DFT results

crystal, space group, observed, functional, remark, result
SeO2, P41212, "SeO2 (P42/mbc): formation enthalpy -225 kJ/mol, or -0.778 eV/atom (298 K, Kubaschewski thermochemical tables)", r2SCAN+D3(BJ)-ATM, doubtful: it includes the strain energy of another functional's geometry, ΔEf -0.67 eV/atom
CoRuPd2Si2, P-4m2, -, WC, -, DOS near EF (about ±0.4 eV) 0.805 states/eV per atom; spin polarisation in the vicinity of the Fermi level -43.50 %; largest local magnetic moment (spin contribution) 1.199 μ_B
AlZn3Cd2, #166, -, PET-MAD-S 1.6 (machine-learned potential), -, Hill shear modulus 12.70 GPa; VRH Young's modulus 35.96 GPa; second-order elastic constant C11 110.8 GPa; second-order elastic constant C12 75.63 GPa; second-order elastic constant C13 52.47 GPa; second-order elastic constant C33 80.08 GPa
Au2ScMgSi2, #187, -, r2SCAN-L, doubtful: it includes the strain energy of another functional's geometry, ΔEf -0.50 eV/atom